DFT results

Compound; Space group; Case; Theory; Remark; Result; measured
ordered Hf0.5Zr0.5SnTe4; -; isolated sheet; r2SCAN+rVV10; -; DOS near E_F (about ±0.2 eV) 0.287 states/eV per atom; -
ordered Ge0.9Sn0.1; R3m; -; r2SCAN meta-GGA; doubtful; DOS near E_F (about ±0.2 eV) 0.025 states/eV per atom; -
FeCoPt2; Cmmm; -; rSCAN; -; "DOS near E_F (about ±0.2 eV) 0.639 states/eV per atom; mean Fermi velocity ⟨v_F⟩ 4.439 10⁵ m/s; spin polarisation in the vicinity of the Fermi level -56.07 %; largest local spin magnetic moment μ_spin 3.304 μ_B"; -
FeVO4; Cmmm; -; DFT (PBE); -; "DOS near E_F (about ±0.2 eV) 0.640 states/eV per atom; spin polarisation in the vicinity of the Fermi level -70.22 %; largest local spin magnetic moment μ_spin 1.377 μ_B"; FeVO4 (P-1): ordered moment 4.51 μB (for Fe, the largest of three sites, along the ellipse's major axis, at 2 K, by neutron diffraction)
Ti2TaCo3; P4/mmm; with the lattice vectors of Ti2TaRu3; DFT (PBE); -; "DOS near E_F (about ±0.2 eV) 1.139 states/eV per atom; spin polarisation in the vicinity of the Fermi level -11.26 %; largest local spin magnetic moment μ_spin 0.972 μ_B"; -
RePt2Ni; P4/mmm; -; DFT (PBEsol); -; "DOS near E_F (about ±0.2 eV) 1.479 states/eV per atom; VRH shear modulus G 108.8 GPa; aggregate Young's modulus Y (VRH) 292.1 GPa; single-crystal elastic constant C11 399.7 GPa; single-crystal elastic constant C12 277.4 GPa; single-crystal elastic constant C13 243.2 GPa"; -
rock-salt SnSb; Fm-3m; -; SCAN; -; "DOS near E_F (about ±0.2 eV) 0.437 states/eV per atom; mean Fermi velocity ⟨v_F⟩ 14.16 10⁵ m/s"; -
InPt2; Fd-3m; -; DFT (PBE); -; "DOS near E_F (about ±0.2 eV) 0.788 states/eV per atom; VRH shear modulus G 29.50 GPa; aggregate Young's modulus Y (VRH) 83.01 GPa; single-crystal elastic constant C11 166.7 GPa; single-crystal elastic constant C12 139.8 GPa; single-crystal elastic constant C44 49.52 GPa"; -
TiNi6Al; P4/mmm; -; r2SCAN meta-GGA; -; DOS near E_F (about ±0.2 eV) 0.645 states/eV per atom; -
ordered Hf1.5Zr1.5C2; P3m1; with the lattice vectors of Hf3Ti3C4; DFT (PBEsol); -; DOS near E_F (about ±0.2 eV) 0.200 states/eV per atom; -
Ta; Im-3m; -; DFT (PBEsol); -; "DOS near E_F (about ±0.2 eV) 1.301 states/eV per atom; mean Fermi velocity ⟨v_F⟩ 6.161 10⁵ m/s"; -
CuSnAl; Fmmm; -; DFT (PBE); -; DOS near E_F (about ±0.2 eV) 0.391 states/eV per atom; -
In2NSb; P-4m2; -; r2SCAN meta-GGA; doubtful; "DOS near E_F (about ±0.2 eV) 0.400 states/eV per atom; mean Fermi velocity ⟨v_F⟩ 4.669 10⁵ m/s"; -
LaIn3; Pm-3m; -; DFT (PBE); -; "DOS near E_F (about ±0.2 eV) 0.526 states/eV per atom; VRH shear modulus G 26.50 GPa; aggregate Young's modulus Y (VRH) 67.25 GPa; single-crystal elastic constant C11 80.66 GPa; single-crystal elastic constant C12 32.32 GPa; single-crystal elastic constant C44 28.18 GPa"; -
ZrW2MoN4; P3m1; +2% uniaxial strain along [11-20]; r2SCAN meta-GGA; -; "DOS near E_F (about ±0.2 eV) 0.364 states/eV per atom; energy relative to the unstrained structure 5.759 meV atom⁻¹; uniaxial stress (+ tensile, − compressive) 8.628 GPa"; -
FeBN2; P-3m1; external pressure of 8 GPa; DFT-LDA; -; DOS near E_F (about ±0.2 eV) 0.443 states/eV per atom; -